Fe2CoAl2Ga2 (Fmmm, orthorhombic) was studied in r2SCAN meta-GGA, where its lattice constant a equals 5.688 Å, its lattice constant b equals 7.913 Å, its lattice constant c equals 7.956 Å, its density equals 6.752 g/cm³, its mean distance to the nearest neighbour equals 2.436 Å and its shortest distance from Fe to its first shell of neighbours equals 2.436 Å.
Within HSE06 hybrid DFT, SrLaAsSe (C2, monoclinic) is found to have a calculated band gap of 0.78 eV.
Co2NiAl4 (R-3m, rhombohedral) was studied in DFT (PBEsol) (remark: without LO-TO splitting), where its top optical phonon equals 384 cm⁻¹.
VCu8 (I4/mmm, tetragonal) (keeping the VRh8 lattice) was studied in HISS, where its calculated band gap equals 0.00 eV.
Within PET-MAD-S 1.6 (machine-learned potential), molybdenum phosphide (P-6m2, hexagonal) (-2% equibiaxial strain in (11-20)) is found to have a volume of 14.0 Å³ per atom. Measurements on unstrained MoP (P-6m2) find a volume of 14.35 Å³/atom (diffraction).
Sc5RhZn4 (P4/mmm) was studied in SevenNet-l3i5 (machine-learned potential), where its energy of formation equals -0.52 eV per atom.
Al3S4 (P-43m, cubic) was studied in RPA@r2SCAN, where its energy of formation equals -1.14 eV per atom.
LiTmNiSn (F-43m) was studied in r2SCAN meta-GGA, where its net moment equals 0.46 μB per atom.
Within mBEEF, RbCd4P2Sb (R-3m) (on the lattice of RbCd4P2As) is found to have a calculated smallest direct gap of 0.324 eV.
Within r2SCAN meta-GGA, BaSr2RuSb2O6 (P3m1, trigonal) (+1% equibiaxial strain in (0001)) is found to have a strain normal to the (0001) plane of -0.495 %.
MnFe (P4/nmm, tetragonal) was studied in DFT (PBEsol), where its mean Fermi velocity equals 1.998 10⁵ m/s.
Sr2CuNiO3Se (P4/nmm, tetragonal) was studied in vdW-DF-C09 (remark: doubtful: it includes the strain energy of another functional's geometry), where its energy of formation equals -1.86 eV per atom.
Within DFT (PBEsol), plutonium dodecaboride (Fm-3m, cubic) (uniaxial strain ε = +1% along [001]) is found to have a volume of 7.9 Å³ per atom.
Cu2Ge3 (P63/mmc, hexagonal) was studied in DFT (PBEsol), where its density equals 7.152 g/cm³, its mean distance to the nearest neighbour equals 2.479 Å, its lattice constant a equals 3.968 Å, its lattice constant c equals 11.75 Å and its mean distance from the Cu site to its 8 nearest neighbours equals 2.517 Å.
Within r2SCAN meta-GGA, PdInCl6 (P-1, triclinic) (remark: doubtful: the average over energy may be far from the value at the Fermi level itself, and can even change the other way) is found to have a density of states within about 0.2 eV of the Fermi level of 0.618 states/eV per atom.
Zr3Rh2Pt (P4/mmm, tetragonal) was studied in r2SCAN+SOC (remark: doubtful), where its density of states within about 0.2 eV of the Fermi level equals 0.980 states/eV per atom.
ordered SrNiSn0.5Si1.5 (Cm, monoclinic) (uniaxial strain ε = -0.75% along [100]) was studied in DFT (PBEsol), where its density of states within about 0.4 eV of the Fermi level equals 0.446 states/eV per atom, its energy relative to the unstrained cell equals 0.326 meV/atom and its uniaxial stress, positive in tension equals -0.741 GPa.
gallium(II) sulfide (Pnnm, orthorhombic) (input structure in space group P21/c) was studied in HSE06+BSE, where its refractive index at 589 nm with excitons equals 3.179. In the lab, GaS (P63/mmc) shows a refractive index of 2.715 (at 633 nm).
Within DFT (PBEsol), MgScIr4 (F-43m, cubic) (uniaxial strain ε = +0.5% along [111]) is found to have a volume of 16.3 Å³ per atom.
CoIr3Ge2 (P-6m2, hexagonal) was studied in r2SCAN meta-GGA, where its density of states within about 0.2 eV of the Fermi level equals 0.584 states/eV per atom.
C4H12F4O2Se2Sn2 (P-1, triclinic) (uniaxial strain ε = +1.2% along [100]) was studied in r2SCAN+D3(BJ), where its volume equals 11.8 Å³ per atom.
Within optB86b-vdW, C6H14N2O10 (P-1, triclinic) is found to have a calculated band gap of 2.51 eV.
Within r2SCAN meta-GGA, Y2Ni3ZnGe4 (P-4m2) (at 16 GPa) is found to have a density of states within about 0.2 eV of the Fermi level of 0.299 states/eV per atom.
U3O8 (P-31m) was studied in r2SCAN meta-GGA, where its largest spin moment on one atom equals 0.964 μB.